First-principles data

formula; symmetry; system; functional; remark; result; lab value
K₂Li₂TiSe₄; C222; +2.25% [100]/[001] shear strain; DFT-r2SCAN; -; "energy relative to the unstrained cell 0.543 meV/atom; shear stress 0.284 GPa"; -
RbNaCdO2; C2/m; -; DFT-PBEsol; -; bulk modulus 43 GPa; -
MnFe₂Pt; I4/mmm; -; DFT-PBEsol; "not the ground state; without LO-TO splitting"; highest zone-center phonon 299 cm⁻¹; -
rubidium hydrogen sulfide; Cmcm; +2% equibiaxial strain in (001), other strain components zero; DFT-PBEsol; -; "lowest optical phonon at the zone centre (negative if imaginary) 44.03 cm⁻¹; mean electronic relative permittivity 2.920; long-wavelength refractive index (mean over directions) 1.709"; -
InAl₂NP₂; I-4m2; -3% strain applied along the [001] axis; MACE-MPA-0 (machine-learned potential); -; volume 18 Å³ per atom; -
HfTiTa₂Ge₂; I4mm; -; PBEsol+DMFT; -; "largest lasting moment of a d shell in the paramagnet 0.082 μB; largest instantaneous moment of a d shell 1.618 μB; mass enhancement of the quasiparticles 1.063"; -
In₃GaNAs₃; Amm2; -; DFT-PBEsol; -; density of states within about 0.2 eV of the Fermi level 0.209 states/eV per atom; -
AlNbO4; P21212; -; DFT (LDA); -; formation energy -3.1 eV per atom; -
YLu₃Zr₂P₆; Amm2; +1.5% (010) biaxial strain; DFT-HSE06; -; volume 21 Å³ per atom; -
HfIrPtNi; Pmmm; -; DFT-PBEsol; -; "density of states within about 0.2 eV of the Fermi level 0.788 states/eV per atom; mean Fermi velocity 2.854 10⁵ m/s; spin polarisation near the Fermi level -3.81 %; shear modulus (Hill average) 125.0 GPa; Young's modulus (Hill average) 321.8 GPa; largest spin moment on one atom 0.069 μB"; -
stannite Cu2ZnSiTe4; I-42m; +1.2% biaxial strain in the (100) plane; DFT-PBEsol; without LO-TO splitting; highest zone-center phonon 341 cm⁻¹; -
Cu₂CaGeS₂Te₂; Fmm2; -; DFT (LDA); doubtful: it includes the strain energy of another functional's geometry; formation energy -0.6 eV per atom; -
Al4PAs2Sb; R3m; -; HLE16; -; hole mass (harmonic mean over directions) 0.317 m_e; -
Sn₂SiGeO₈; I-4m2; -; DFT-PBEsol; -; bulk modulus 197 GPa; -
Rb2Cu2HfS4; C222; +1.5% uniaxial strain along [001]; HSEsol; -; "theoretical smallest direct gap 3.539 eV; energy relative to the unstrained cell 1.154 meV/atom; uniaxial stress, positive in tension 1.037 GPa"; -
Ti3Pt2PdCu2Al; Amm2; -; DFT-r2SCAN; -; volume 15 Å³ per atom; -
ordered Sn₀.₂₅Si₀.₇₅; Cm; -; DFT-r2SCAN; -; theoretical band gap 0.5 eV; -
dititanium nitride; P-3m1; +3.6% [11-20]/[1-100] shear strain; r²SCAN+rVV10; -; theoretical band gap 0.0 eV; -
CsRbPb₂Br₆; Pmn2₁; -; PET-OMat-S+D3(BJ) (machine-learned potential); -; volume 36 Å³ per atom; -
ZnPbHgSnS₄; Pmm2; -; DFT-r2SCAN; doubtful: the cell and its end members may not have kept one structure; energy of mixing from Pb2HgSnS4 and Zn2HgSnS4 in the Pmm2 structure 29.02 meV/atom; -
α-cobalt; P6₃/mmc; uniaxial [1-100] strain of +2%, laterally clamped; DFT-HSE06; doubtful: it relaxed to a cell whose proportions differ from the given one's by over 8%; theoretical band gap 0.0 eV; unstrained Co (P63/mmc): band gap = 0 eV (a metal, no gap)
ordered SiS₁.₅Se₀.₅; P1; -; DSH; -; theoretical band gap 4.4 eV; -
Cs2MgH4; I4/mmm; -1.6% uniaxial strain along [100]; DFT-r2SCAN; -; lowest optical phonon at the zone centre (negative if imaginary) 61.63 cm⁻¹; -
nickel sulfarsenide; Pmn2₁; -; DFT-r2SCAN; -; "lattice constant a 3.557 Å; lattice constant b 4.686 Å; lattice constant c 5.641 Å; density 5.852 g/cm³; mean distance to the nearest neighbour 2.302 Å"; NiAsS (gersdorffite): density = 6.11 g/cm³